Simulation summary

According to WC, Cu6As2PS7 [Pm, No. 6] (far configuration) (remark: doubtful: it includes the strain energy of another functional's geometry) has an interaction energy of the pair (negative for attraction) of -0.058 eV. According to HSE, substitutional Ce on the vanadium site (Ce_V) in L12 VPd3 (substituted fraction x = 1/8) has a density of states within about 0.4 eV of the Fermi level of 0.434 states/eV per atom, a spin polarisation near the Fermi level of 20.70 %, a net spin moment of the cell of 13.65 μB and a largest spin moment on one atom of 2.075 μB. At the r²SCAN level, a (10-10)-oriented Mg6AuBi2 surface [P-62m, No. 189] (6.6 Å thick) (remark: doubtful) shows a density of states within about 0.2 eV of the Fermi level of 0.184 states/eV per atom. According to GGA-PBEsol, CsRb4F5 [C2/m, No. 12] has a lowest optical phonon at the zone centre (negative if imaginary) of 48.17 cm⁻¹. At the HSE level, a (110)-oriented TiV5 surface [C2/m, No. 12] (14.5 Å thick) (remark: doubtful: it includes the strain energy of another functional's geometry) shows a surface energy of 2.4 J/m². At the mBEEF level, Tl2TcFCl5 [I4mm] (remark: doubtful: the average over energy may be far from the value at the Fermi level itself, and can even change the other way) shows a density of states within about 0.4 eV of the Fermi level of 0.830 states/eV per atom. At the rev-vdW-DF2 level, TaNbW2Se8 [P3m1, No. 156] shows a density of states within about 0.4 eV of the Fermi level of 0.380 states/eV per atom. At the r²SCAN level, Zr6Ru2LiZn3 [I4mm, No. 107] shows an energy of formation of -0.4 eV per atom. According to r²SCAN, substitutional Au on the Co site (Au_Co) in C15 TiCo2 (substituted fraction x = 1/16) (remark: doubtful: it includes the strain energy of another functional's geometry) has a substitution energy of -0.9 eV. At the PBEsol+DMFT level, substitutional Zn on the Al site (Zn_Al) in MgTi2Ir2Co2Al [P-4m2, No. 115] (substituted fraction x = 1/4) shows a largest lasting moment of a d shell in the paramagnet of 0.422 μB and a largest instantaneous moment of a d shell of 1.577 μB. According to HSE, a (001)-oriented V surface [Pm-3n, No. 223] (8.9 Å thick) has a work function of 4.3 eV. Experiment gives V (Im-3m) a work function of 4.44 eV (contact potential). According to LDA, substitutional P on the O site (P_O) in spinel ZnGa2O4 (substituted fraction x = 1/16) (remark: doubtful: it includes the strain energy of another functional's geometry) has a substitution energy of 6.7 eV. At the r²SCAN level, substitutional Al on the Zn site (Al_Zn) (next to 4 S) in Mg2Zn2S3Se [R3m, No. 160] (substituted fraction x = 1/8) shows a substitution energy of 1.2 eV. According to LDA (VWN), a (110) film of Co2Pt (about 7 Å thick ({100} on the underlying cubic axes)) has a density of states within about 0.2 eV of the Fermi level of 1.187 states/eV per atom, a spin polarisation near the Fermi level of -59.44 % and a largest spin moment on one atom of 1.871 μB. At the r²SCAN level, Y3ScIn2N6 [Pmmm] shows a transverse speed of sound in a polycrystal of 4.214 km/s and an elastic Debye temperature of 584.0 K. According to SevenNet-l3i5 (machine-learned potential), SrAu2Ge2 [Fmmm, No. 69] has a volume of 22 Å³ per atom. Experiment gives SrAu2Ge2 (I4/mmm) a volume of 21.05 Å³/atom (diffraction). At the rev-vdW-DF2 level, substitutional Ta on the Y site (Ta_Y) in AlB2-type YB2 (substituted fraction x = 1/8) (remark: doubtful: it includes the strain energy of another functional's geometry) shows a substitution energy of -0.6 eV. At the r²SCAN level, N substituting for O (site 1 of 2) in CrPO4F [C2/c] (1 in 16) shows a net spin moment of the cell of 7 μB and a largest spin moment on one atom of 1.893 μB. At the GGA-PBEsol level, F substituting for S in Ti4C2SSe [P-6m2] (1 in 4) shows a substitution energy of -0.4 eV. At the HSE level, Al4PN3 [Pm-3m, No. 221] (remark: doubtful: it includes the strain energy of another functional's geometry) shows an energy of formation of -0.6 eV per atom. At the GGA-PBEsol level, a neutral Mg-on-In antisite defect (Mg_In) in Mg4Pd3In [P4/mmm, No. 123] (supercell of 32 atoms) shows a density of states within about 0.4 eV of the Fermi level of 0.344 states/eV per atom. According to HSE, Cu substituting for Fe in Sr2FeNiO6 [Fm-3m] (1 in 4) (remark: doubtful) has a net spin moment of the cell of 11.54 μB. According to r²SCAN, Y3Sc4N7 [I4mm] has an energy of formation of -2.0 eV per atom. According to r2SCAN+SOC, YZrGe [I4/mmm] has a volume of 23 Å³ per atom. At the HSE level, the (101) surface of Cr2CoB2 [P4/mbm] (7.8 Å film) (remark: doubtful: it includes the strain energy of another functional's geometry) shows a surface energy of 3.2 J/m². According to r2SCAN+SOC, the neutral Ag vacancy (V_Ag) in Sc2PdAg [Fm-3m, No. 225] (supercell of 32 atoms) has a density of states within about 0.4 eV of the Fermi level of 0.756 states/eV per atom. According to PBEsol+DMFT, Mn4Ni3Pd [I4/mmm, No. 139] has a largest lasting moment of a d shell in the paramagnet of 3.660 μB and a largest instantaneous moment of a d shell of 3.787 μB. According to GGA-PBEsol, substitutional Bi on the Sn site (Bi_Sn) (4-fold site) in Sr2Zn4GaSn3 [P-4m2, No. 115] (substituted fraction x = 1/12) has a density of states within about 0.4 eV of the Fermi level of 0.246 states/eV per atom. According to HSE, the (0001) surface of CdO [P63/mmc] (11.8 Å film) has a mean distance to the nearest neighbour of 2.227 Å, a distance between the film's outermost nuclei of 9.517 Å and a shortest distance between two atoms of 2.227 Å. At the r²SCAN level, SrLaAg10 [Pmmm] shows a lattice constant a of 4.624 Å, a lattice constant b of 5.669 Å and a lattice constant c of 9.806 Å. At the r²SCAN level, a (001)-oriented Zr2InN surface [Cmcm, No. 63] (4.6 Å thick) shows a work function of 3.4 eV. At the GGA-PBEsol level, a (0001)-oriented Lu2O3 surface [R-3c, No. 167] (9.8 Å thick) shows a computed band gap of 2.0 eV. As measured, bulk Lu2O3 (Ia-3) has a band gap of 5.5 eV (optical edge).